Calculated properties

| Crystal | Space group | System | observed | Method | Average volume per atom [Å³/atom] |
|---|---|---|---|---|---|
| NbTiC2 | Pmm2 | - | - | optB86b-vdW | 11.3 |
| WTa2B6 | R-3m | - | - | DFT (r2SCAN) | 9.0 |
| CuAg2SbTe4 | I-42m | +1% uniaxial strain along [100] | - | hybrid DFT (HSE06) | 31.7 |
| Tl2AsPF8 | C2 | - | - | DFT-PBEsol | 18.6 |
| MgInAlTe4 | I-4 | +1% uniaxial strain along [100] | - | PET-OMat-S (machine-learned potential) | 35.1 |
| 4H hexagonal silver | - | +1.2% uniaxial strain along [11-20] | unstrained Ag (P63/mmc): volume = 18.04 Å³/atom (diffraction) | MACE-MPA-0 (machine-learned potential) | 18.1 |
| In2AgAsS2 | I-4m2 | at 1 GPa | - | DFT-PBEsol | 24.9 |
| CuYSe2 | R-3m | - | - | hybrid DFT (HSE06) | 29.3 |